Calculations on Ba2OTe (P4/nmm) (-3% biaxial strain in the (001) plane) with hybrid DFT (HSE06) yield a calculated band gap Eg of 2.6 eV. Experiment gives unstrained Ba2OTe (P4/nmm) an optical gap of 3.0 eV (approximate value).
With DFT-PBEsol, we obtain for GaAlBAs3 (Cm) a calculated band gap Eg of 0.6 eV.
Calculations on rhombohedral Be2Zn3S3Te2 (R3m, No. 160) (+3.6% shear strain between [0001] and [1-100]) with hybrid DFT (HSE06) yield a calculated band gap Eg of 1.5 eV.
Calculations on hexagonal SrAuAs (P-6m2, No. 187) (+1.2% biaxial strain in the (0001) plane) with DFT (LDA) yield a calculated band gap Eg of 0.0 eV.
With hybrid DFT (HSE06), we obtain for orthorhombic GaAl3N4 (Imm2, No. 44) a calculated band gap Eg of 4.0 eV. Measurements on Al0.75Ga0.25N (alloy, wurtzite, P63mc) find a band gap of 5.25 eV (film, 300 K, deep-UV photoluminescence).
With SCAN+rVV10, we obtain for rhombohedral HfZrVS6 (R3, No. 146) (on the lattice of HfZrVSe6) a calculated band gap Eg of 0.0 eV.
Calculations on tetragonal Fe3CoPd2Ni6 (P4mm, No. 99) (+1% biaxial strain in the (110) plane) with DFT-PBEsol yield a calculated band gap Eg of 0.0 eV.
With hybrid DFT (HSE06), we obtain for scheelite yttrium niobate a calculated band gap Eg of 5.5 eV. Experiment gives YNbO4 (C2/c) a band gap of 4.4 eV (transmittance).
With GW (G₀W₀@r²SCAN), we obtain for cubic barium disilicide (P4332, No. 212) (+2.4% biaxial strain in the (001) plane, other dimensions held) (remark: doubtful) a calculated band gap Eg of 0.3 eV. Experiment gives unstrained BaSi2 (orthorhombic, BaSi2 type, Pnma) a band gap of 1.3 eV (300 K, indirect; one of two listed values).
With rMS-RPBEl, we obtain for Sn3S (Pmm2) a calculated band gap Eg of 0.0 eV.
With HISS, we obtain for Zr4HfAlN6 (C2/m) a calculated band gap Eg of 0.0 eV.
Calculations on triclinic C10H8Br2F2Sb2Pt (P-1, No. 2) with HSE03+SOC yield a calculated band gap Eg of 0.6 eV.
With hybrid DFT (HSE06), we obtain for In5AlAs2P4 (P1) (-0.5% biaxial strain in the (010) plane) a calculated band gap Eg of 1.5 eV.
With hybrid DFT (HSE06), we obtain for tetragonal ScU3Cu8Si8 (I4mm, No. 107) (+4.5% biaxial strain in the (001) plane) a calculated band gap Eg of 0.0 eV.
Calculations on orthorhombic Si5Ge4Sn (Imm2, No. 44) (at 2 GPa) with GW (G₀W₀@HSE06) yield a calculated band gap Eg of 0.7 eV.
With hybrid DFT (HSE06), we obtain for MgPb2SSe2 (Cmc21) a calculated band gap Eg of 1.6 eV.